Computed values

[r²SCAN] SnHf₃O₈ (space group Immm, no. 71) (remark: doubtful: two programs disagree under PBEsol): mean lattice thermal conductivity at 300 K = 21.07 W/(m K), mean lattice thermal conductivity at 300 K with a single isotope of each element = 21.27 W/(m K)
[HSE06] Mg₂TaO₃ (space group C2/m, no. 12): density of states within about 0.4 eV of the Fermi level = 0.233 states/eV per atom
[MS0] HfTi2Re (space group Immm): volume = 17.3 Å³/atom
[SevenNet-0 (machine-learned potential)] MgRuO4 (space group Pnc2) (remark: without LO-TO splitting): top optical phonon = 655 cm-1
[LDA] BeCd₃STe₃ (space group P3m1, no. 156): calculated smallest direct gap = 0.340 eV
[optB86b-vdW] Pd2Si (space group Fm-3m): energy of formation = -0.58 eV/atom; vs observed: Pd2Si (P-62m): formation enthalpy -240.2 kJ/mol
[PET-OMat-S (machine-learned potential)] TaRuBi (space group F-43m, no. 216): bulk modulus = 167 GPa
[r²SCAN] Ba2Ni2In (space group R-3m), at 4 GPa: lowest optical phonon at the zone centre (negative if imaginary) = 30.10 cm⁻¹
[DD-RSH-CAM+SOC] CaY2O4 (space group Fd-3m): calculated smallest direct gap = 7.492 eV
[PBEsol] In3Al2P5 (space group I-4m2), +2% biaxial strain in the (001) plane (remark: doubtful): static permittivity = 12.8
[LDA] LiCuAl₂Te₄ (space group I-4, no. 82): lowest optical phonon at the zone centre (negative if imaginary) = 53.01 cm⁻¹, mean electronic relative permittivity = 8.202, long-wavelength refractive index (mean over directions) = 2.864, birefringence (extraordinary less ordinary index) = -0.002
[PET-MAD-S 1.6 (machine-learned potential)] Li₂TlPO₄ (space group I-42m, no. 121), -1% strain applied along the [100] axis: lowest optical phonon at the zone centre (negative if imaginary) = 42.79 cm⁻¹
[HSE06+D3(BJ)] SnPtS₂Te₂ (space group P2/m, no. 10), -2.4% strain applied along the [100] axis: volume = 23.4 Å³/atom
[WC] orthorhombic OsB2 (space group Pmmn), +1% biaxial strain in the (001) plane: density of states within about 0.2 eV of the Fermi level = 0.208 states/eV per atom
[PET-OMat-S (machine-learned potential)] BaAuGa₃ (space group I4mm, no. 107): energy of formation = -0.53 eV/atom
[r²SCAN] HfZr₄Cu (space group P4/mmm, no. 123): density = 7.948 g/cm³, mean distance to the nearest neighbour = 3.012 Å, lattice constant a = 3.199 Å, lattice constant c = 12.39 Å, mean distance from the Cu site to its 12 nearest neighbours = 2.962 Å
[PBEsol] Ag₃TiF₇ (space group Cm, no. 8): lowest optical phonon at the zone centre (negative if imaginary) = 31.93 cm⁻¹, mean electronic relative permittivity = 3.810, long-wavelength refractive index (mean over directions) = 1.952
[HSE06+D3(BJ)] As₂Sb₂S₃Se₃ (space group R3m, no. 160) (remark: without LO-TO splitting): top optical phonon = 312 cm-1
[r2SCAN+SOC] Ta2TiSi3C6 (space group P3m1): volume = 12.1 Å³/atom
[PBEsol] MgMoNi₂C (space group P4/mmm, no. 123): bulk modulus = 194 GPa
[DD-r2SCANH] InAlP₂ (space group P-4m2, no. 115), at p = 1 GPa: calculated band gap = 2.33 eV; vs observed: Al0.5In0.5P (alloy, F-43m): smallest direct gap 2.69 eV (film, 5 K)
[LAK] VMnAl (space group I4mm): volume = 13.0 Å³/atom
[r²SCAN] FeSi (iron monosilicide) (space group Pm-3m, no. 221), (001)-plane biaxial strain: +1% (remark: without LO-TO splitting): top optical phonon = 326 cm-1; vs observed: unstrained FeSi (cubic, P213): highest zone-centre phonon 466 cm⁻¹ (single crystal, 20 K, infrared reflectivity with Kramers-Kronig analysis)
[MS2] CuGaSe₂ (copper gallium selenide) (space group P3m1, no. 156): calculated band gap = 0.00 eV; vs observed: CuGaSe2 (chalcopyrite, I-42d): band gap 1.68 eV